Compound	Space group	System	Method	Remark	Volume [Å³ per atom]	experimental value
SrBaF4	No. 166	-	GGA-PBEsol	-	17.6	-
Cd2Cu5O7	No. 160	-	MACE-MPA-0 (machine-learned potential)	-	13.0	-
Zr6CN5	No. 162	-	HSE06 hybrid DFT	-	12.1	-
Li5CuO4	No. 12	-	r²SCAN+D3(BJ)	-	9.1	-
YPt2NiB	No. 123	-	BLYP	-	16.1	-
HgMnSSe	No. 8	-	GGA-PBEsol	not the ground state	24.6	-
Ba2La2O2S3	C2/m	-	DFT-LDA	-	24.3	-
V5Ru3	No. 65	-	HSE06 hybrid DFT	-	13.0	-
B2 IrAl	-	(110)-plane biaxial strain: +1.5%	GGA-PBEsol	-	13.6	-
BaPdSiGe2	No. 107	(100)-plane biaxial strain: +2%	MACE-MPA-0 (machine-learned potential)	-	22.2	-
Zr3NbPd2	No. 123	-	HSE06 hybrid DFT	-	19.1	-
ZrAs	No. 160	-	GGA-PBEsol	-	19.9	ZrAs (P63/mmc): volume = 20.16 Å³/atom (diffraction)